DFT results

Crystal & Space group & Case & Theory & Remark & Result & observed \\
\hline
triclinic Ca$_{2}$Rh$_{2}$As & P$\bar{1}$ & Bi$_\text{As}$ defect, substitution level 1/6 & r2SCAN+D3(BJ) & - & electronic density of states near the Fermi level (within about 0.4 eV) 0.346 states/eV per atom & - \\
IrSnSe4 & C2/m & Cl substituting for Se (next to 1 Ir and 2 Sn), 1 in 24 & HSE06+D3(BJ) & - & electronic density of states near the Fermi level (within about 0.4 eV) 0.419 states/eV per atom & - \\
rhombohedral MoAl$_{5}$ & R$\bar{3}$c & As$_\text{Al}$ defect (next to 9 Al and 3 Mo), substitution level 1/40 & r2SCAN+rVV10 & - & substitutional energy 1.20 eV & - \\
trigonal PdNi$_{3}$GeSi(11$\bar{2}$0) surface & P3m1 & 4.0-Å-thick slab & r²SCAN & - & mean distance to the closest neighbouring atom 2.356 Å; z$_{max}$ − z$_{min}$ of the slab's atomic positions 2.344 Å; minimum atomic pair distance r$_{min}$ 2.277 Å & - \\
hexagonal V$_{2}$MoB$_{6}$ & P6/mmm & - & HSE & - & electronic density of states near the Fermi level (within about 0.4 eV) 0.287 states/eV per atom & - \\
CaAu2GaGe & P4/nmm & (100) surface, 8.6 Å film & r2SCAN+SOC & - & vacuum work function 3.98 eV & - \\
rhombohedral HfS$_{2}$ & R$\bar{3}$m & freestanding sheet, 2L & evGW0@PBEsol & - & calculated E$_{gap}$ 2.42 eV & bulk HfS2 (1T layered, P-3m1): band gap 2.0 eV \\
Pu2Ni2In & P4/mbm & - & r²SCAN & not the ground state & magnetization M 2.11 μB/atom & - \\
monoclinic TaV$_{3}$CrRh & Pm & - & HSE & - & electronic density of states near the Fermi level (within about 0.4 eV) 0.442 states/eV per atom; mixing energy relative to V$_{4}$CrRh and Ta$_{4}$CrRh in the Cmmm structure 38.42 meV per atom & - \\
Ta3W4N7 & P-6m2 & - & rSCAN & doubtful: it includes the strain energy of another functional's geometry & formation enthalpy -0.69 eV atom⁻¹ & - \\
triclinic GaSe$_{2}$ & P$\bar{1}$ & freestanding sheet, 4L & HSE06+D3 & - & calculated E$_{gap}$ 1.41 eV & - \\
cubic Ca$_{3}$Ru$_{4}$Ge$_{4}$ & I$\bar{4}$3m & Ge$_\text{Ca}^{0}$ defect, supercell of 44 atoms & HSE & - & electronic density of states near the Fermi level (within about 0.4 eV) 0.380 states/eV per atom & - \\
monoclinic Zr$_{3}$Ti$_{2}$S$_{10}$ & C2/m & freestanding sheet, 2L & MACE-MPA-0+D3(BJ) (machine-learned potential) & doubtful & cleaving energy 0.43 J/m² & - \\
tetragonal ScMnFe$_{2}$C & P4/mmm & - & r²SCAN & doubtful & cell volume per atom 12.7 Å³/atom & - \\
monoclinic In$_{3}$Al$_{3}$N$_{4}$As$_{2}$ & Cm & V$_\text{In}^{0}$ defect (site 1 of 3), supercell of 36 atoms & HSEsol & - & electronic density of states near the Fermi level (within about 0.4 eV) 0.114 states/eV per atom & - \\
hexagonal Zr$_{2}$V$_{3}$Pt & P6$_{3}$/mmc & - & GGA-PBEsol & - & electronic density of states near the Fermi level (within about 0.4 eV) 1.010 states/eV per atom & - \\
tetragonal HfNb$_{5}$Mn$_{4}$Ru$_{2}$ & I4mm & distant dopant pair & GGA-PBEsol & - & electronic density of states near the Fermi level (within about 0.4 eV) 0.632 states/eV per atom; pair association energy (negative favors association) -0.160 eV & - \\
hexagonal Sc$_{10}$As$_{3}$Se$_{3}$ & P$\bar{6}$2m & V$_\text{Se}^{0}$ defect, supercell size: 32 atoms, reference: pure elements & r2SCAN+SOC & doubtful: it includes the strain energy of another functional's geometry & energy of formation 4.51 eV & - \\
YPt3Ga3 & R-3 & Gd substituting for Y, 1 in 4 & PET-OMat-S (machine-learned potential) & - & substitutional energy 0.27 eV & - \\
orthorhombic SrAg$_{2}$GeS$_{4}$ & I222 & - & GGA-PBEsol & - & bulk modulus B 51 GPa & - \\
BaAg5Zn2 & Immm & (010) surface, 11.4 Å film & r2SCAN+rVV10 & doubtful: it includes the strain energy of another functional's geometry & surface energy γ 0.97 J/m² & - \\
Ti4AlSiC2 & P-6m2 & (11-20) surface, 7.6 Å film & N12 & - & electronic density of states near the Fermi level (within about 0.2 eV) 0.608 states/eV per atom & - \\
monoclinic MgCdSSe(010) surface & Cm & 6.3-Å-thick slab & HSE & - & E$_{vac}$ − E$_{VBM}$ 6.60 eV & - \\
tetragonal Ag$_{4}$CuZn$_{5}$(101) surface & P4/mmm & 11.5-Å-thick slab & HISS & - & calculated E$_{gap}$ 0.00 eV & - \\